DFT results

(112)-oriented Cu2HgTiS4 surface (P-42m, no. 111) by r2SCAN (remark: may be polar) → surface energy σ 0.52 J/m²
LaBe2N2 (I4/mcm, no. 140) by r²SCAN+rVV10 → net magnetization 0.00 μ_B/atom
(11-20)-oriented TlPbZrNbO6 surface (R3m, no. 160) by r2SCAN → surface energy σ 0.83 J/m²
Gd3ScO6 (Cmc2_1, no. 36) by r2SCAN → theoretical density 7.23 g/cm³, E_hull (compound itself excluded from the hull) 58 meV/atom, cohesive energy 7.02 eV per atom
Al2HfTi5N9H2 (P3m1, no. 156) by r2SCAN → net magnetization 0.00 μ_B/atom
Zr3AlC3 (P6_3/mmc, no. 194) by r2SCAN → atomic volume 14.1 Å^3/atom
ZnHfN2 (P3m1, no. 156), temperature: 300, mass of: Zn, mass: 9.0 by Boltzmann equation in the hybrid HSE06, with Zn's mass set to 9 → relative coherence contribution to the lattice thermal conductivity at room temperature (BTE, HSE06, mass of one element modified) 1.31 %, 4ph share of the total scattering rate of heat-carrying phonons at room temperature (HSE06 phonon BTE, mass substitution on one element) 7.9 %, Λ50% of κL accumulation (300 K, BTE, HSE06, one element's mass changed) 70.3 nm, lattice thermal conductivity along the a axis at room temperature from the Boltzmann transport equation using HSE06, with the mass of one element altered 18.66 W m⁻¹ K⁻¹, κph,b (300 K, HSE06 BTE, modified mass for one atomic species) 18.66 W m⁻¹ K⁻¹, HSE06 phonon thermal conductivity in the c direction at room temperature from the Boltzmann transport equation with the mass of one atomic species changed 15.75 W m⁻¹ K⁻¹
In2Se2S (P61) by HSE06 → computed bandgap energy 2.08 eV
HfTiO4 (C2/c, no. 15) by r2SCAN → theoretical density 7.70 g/cm³, E_hull (compound itself excluded from the hull) 6 meV/atom; vs measured: HfTiO4 (Pbcn): density = 7.21 g/cm³
MoSi2 (Cccm), (111) surface by r2SCAN → surface energy σ 2.25 J/m²
YRh4B4 (P4_2/n, no. 86) by r2SCAN → bulk modulus B0 224 GPa
Ta3V5O20 (P4) by r²SCAN+U (remark: without LO-TO splitting) → maximum zone-center phonon frequency (no LO-TO splitting) 1037 cm-1
Ag2SiP2 (I-42d, no. 122) by r2SCAN → net magnetization 0.00 μ_B/atom
ε-Ti2N by PBEsol → atomic volume 12.0 Å^3/atom; vs measured: volume = 12.37 Å³/atom (diffraction)
NaBaTa2O5N (P4mm, no. 99) by r2SCAN → atomic volume 13.2 Å^3/atom
(101)-oriented Ca3(BO3)2 surface (Pnnm, no. 58) by r2SCAN → ionization potential (IP) 5.38 eV
K2TlBi3 (P-3m1) by r²SCAN, intrinsic part, bands filled at 300 K → spin Hall conductivity (r2SCAN) 184 ħ/e S/cm, r2SCAN spin Hall conductivity with spin polarization parallel to the spin current 95 ħ/e S/cm
CoPd2 (Immm) by r2SCAN → max. atomic moment 2.28 μ_B, magnetic polarization J 0.77 T, magnitude of the spin polarization at the Fermi level 59 %, energy gain of the FM state over the most stable alternative spin configuration 70 meV per magnetic atom
Bi2Sb2Te3 (R-3m, no. 166) by r²SCAN+D4 → theoretical density 7.30 g/cm³, E_hull (compound itself excluded from the hull) 16 meV/atom, total DOS at the Fermi energy 0.022 per eV per atom
SnTa2O6 (C2/c, no. 15) by r²SCANh, of the electrons alone, at long wavelengths → Δn 0.171, refraction index 2.300; vs measured: refractive index = 2.388 (at 589 nm, least principal value)
Zn(OH)2·H2O (P31c) by HSE06 → computed minimum vertical gap between the valence and conduction bands 5.39 eV
Ta2O3F3 (C2/c) by r2SCAN → theoretical density 6.24 g/cm³, E_hull (compound itself excluded from the hull) 27 meV/atom, cohesive energy 6.61 eV per atom, total DOS at the Fermi energy 0.33 per eV per atom
(001)-oriented CaHf3S6 surface (C2/m, no. 12) by PBEsol → work function φ 2.17 eV
Na4Ba3SrTi4Ta4O24 (R3m, no. 160) by r²SCAN+rVV10 → net magnetization 0.00 μ_B/atom
Sb2P3N7 (C2/c, no. 15) by r2SCAN → atomic volume 11.8 Å^3/atom
NaLiC12 (Immm, no. 71), spin-orbit: if heavy by r2SCAN → logarithmic average phonon frequency ω_log 92.8 meV, clean-limit London penetration depth (r2SCAN, with any spin-orbit correction) 43 nm, ξ0 (clean limit, r2SCAN + any SOC correction) 497 nm, relative width of the superconducting gap distribution on the Fermi surface in r2SCAN, with any spin-orbit coupling correction 16 %, λep⟨(ħω)²⟩ in r²SCAN, including any correction for spin–orbit coupling 7208 meV²
Ac2PbSe (P4/mmm, no. 123) by r²SCAN+rVV10 → net magnetization 0.00 μ_B/atom
RuB3 (P-6m2, no. 187) by r2SCAN → bulk modulus B0 298 GPa
W2CuGaAl4 (P2221) by r2SCAN → theoretical density 8.76 g/cm³, E_hull (compound itself excluded from the hull) 22 meV/atom, cohesive energy 4.79 eV per atom, total DOS at the Fermi energy 0.09 per eV per atom
Cr2O4F (P4/n, no. 85) by r2SCAN → max. atomic moment 2.27 μ_B, magnetic polarization J 0.00 T, energy gain of the FM state over the most stable alternative spin configuration -29 meV per magnetic atom
Rb3CuO2 (P4_12_12, no. 92) by r²SCAN+U → theoretical density 4.17 g/cm³, E_hull (compound itself excluded from the hull) 8 meV/atom
AuMo3Te3 (P6_3/m, no. 176) by HSE06, intrinsic part, bands filled at 300 K → HSE06 SHC -6 ħ/e S/cm, SHC for spin along the spin-current direction (HSE06) 11 ħ/e S/cm